{"compound": "WMoS4", "space_group": "P-6m2", "system": "-1.5% biaxial strain in the (0001) plane", "method": "GFN1-xTB (tight binding)", "remark": "doubtful: it relaxed to a cell whose proportions differ from the given one's by over 8%", "mean atomic volume [Å³ per atom]": 16.9}
{"compound": "B2 ScRu", "space_group": "Pm-3m", "system": "at 6 GPa", "expt.": "ScRu (Pm-3m) at ambient pressure: volume 16.43 Å³/atom (diffraction)", "method": "GGA-PBE", "mean atomic volume [Å³ per atom]": 15.9}
{"compound": "K2SeBr6", "space_group": "Fm-3m", "system": "+2% uniaxial strain along [111]", "expt.": "unstrained K2SeBr6 (Fm-3m): volume 30.91 Å³/atom (diffraction)", "method": "r2SCAN meta-GGA", "mean atomic volume [Å³ per atom]": 32.4}
{"compound": "Si6C5Ge", "space_group": "Cm", "system": "+1.2% biaxial strain in the (001) plane", "method": "PET-OMAD-S (machine-learned potential)", "mean atomic volume [Å³ per atom]": 11.9}